First-principles data

| Crystal | Symmetry | Case | Method | Calculated least direct gap [eV] | expt. |
|---|---|---|---|---|---|
| Cs3As | P63cm | on the r2SCAN+rVV10 structure | r2SCAN0 | 1.46 | - |
| ZnSc2S4 | Fd-3m, #227 | - | optB88-vdW | 0.57 | optical gap 2.1 eV (spinel, optical absorption) |
| cristobalite-like boron phosphate | - | - | HSEsol | 9.70 | - |
| K2ReH9 | P-62m | on the r2SCAN structure | HSE06 with spin-orbit coupling | 6.41 | - |
| palladium thiophosphate | P-3m1, #164 | - | r2SCANh | 2.59 | - |
| orthorhombic zinc monoantimonide | - | geometry optimized with r2SCAN | HSE06 with spin-orbit coupling | 0.92 | - |
| BaCuSeF | P4/nmm, #129 | geometry optimized with r2SCAN | PBE0 | 3.24 | band gap 3.0 eV (optical measurement) |
| Rb4Ge(P2S6)2 | C2/c, #15 | - | r2SCANh | 3.29 | - |